HfZrTi2O8 [C222, orthorhombic], -3% uniaxial strain along [010]
functional: r2SCAN meta-GGA
remark: doubtful
direction-averaged hole mass mh (harmonic mean): 2.219 m₀

Ru2IrNiSi8 [R3m, rhombohedral]
functional: r2SCAN+SOC
theoretical bandgap: 0.00 eV

A-La2O3, -0.75% biaxial strain in the (10-10) plane
functional: HSE06@PBE
theoretical min. direct gap: 5.821 eV
experimental value: La2O3 (C-form, Ia-3): optical gap = 5.6 eV (film, onset of strong absorption, UV absorption edge)

GeZrO4 [P21/c, monoclinic]
functional: DFT (PBE)
electron effective mass: 0.50 m₀

Mo2S3Se [P3m1]
functional: GFN1-xTB (tight binding)
remark: doubtful: it relaxed to a cell whose proportions differ from the given one's by over 8%
modulus of rigidity (Hill average): 23.56 GPa
modulus of elasticity (Hill average): 61.15 GPa
elastic tensor component C11: 141.8 GPa
elastic tensor component C12: 38.80 GPa
elastic tensor component C13: 10.55 GPa

In3BP4 [P-43m]
functional: PET-OMat-S (machine-learned potential)
estimated Vickers hardness (empirical correlation): 5.965 GPa
polycrystalline P-wave velocity: 5.276 km s⁻¹
shear sound speed (polycrystalline): 2.949 km s⁻¹
Debye temperature from elastic constants: 349.3 K

Hf3ZrS8 [C2/m, monoclinic], +0.8% uniaxial strain along [001]
functional: PBE+D3(BJ)
maximum distance from S to its first-shell neighbors: 2.563 Å
mean transverse normal strain: -0.136 %

ZrNbTi2Si4 [Pmmm, orthorhombic]
functional: PET-OMat-S (machine-learned potential)
softest optical mode frequency at q = 0 (negative if unstable): -88.44 cm^-1

Hg3AsSe4I [P63mc, hexagonal], at 3 GPa
functional: RPBE
remark: doubtful: the k-points may have missed a band edge, or a crossing of bands
electron effective mass: 0.18 m₀

MgCdNF [P3m1, trigonal], -1.5% biaxial strain in the (0001) plane
functional: PET-OMat-S (machine-learned potential)
average volume per atom: 15.7 Å³ per atom

SrAl2Si2 [P-3m1], -1% uniaxial strain along [0001]
functional: DFT (PBEsol)
a-axis length: 4.185 Å
c-axis length: 7.255 Å
density: 2.984 g/cm³
average nearest-neighbour interatomic distance: 2.642 Å
min. Al–1NN distance: 2.522 Å
maximum distance from Al to its first-shell neighbors: 2.574 Å
experimental value: unstrained SrAl2Si2 (trigonal CaAl2Si2-type, P-3m1): a = 4.19, c = 7.429 Å (powder XRD)

RhPtO4 [Cmmm, orthorhombic]
functional: vdW-DF
ΔEf: -0.78 eV/atom

Sr [Im-3m, cubic]
functional: optB88-vdW
DOS near EF (about ±0.2 eV): 1.053 states/eV per atom
⟨vF⟩: 3.045 10⁵ m/s
modulus of rigidity (Hill average): 6.92 GPa
modulus of elasticity (Hill average): 17.42 GPa
elastic tensor component C11: 14.65 GPa
elastic tensor component C12: 10.71 GPa
experimental value: Sr (Fm-3m): shear modulus = 6.08 GPa, Young's modulus = 15.7 GPa

wurtzite GaAs
functional: GFN1-xTB (tight binding)
average volume per atom: 24.1 Å³ per atom
experimental value: GaAs (F-43m): volume = 22.59 Å³/atom (diffraction)

WMoS2Se2 [P3m1]
functional: PET-MAD-S 1.6+D3(BJ) (machine-learned potential)
average volume per atom: 19.3 Å³ per atom

Li [Im-3m, cubic]
functional: RPBE
average volume per atom: 21.0 Å³ per atom
experimental value: volume = 21.61 Å³/atom (293 K, diffraction)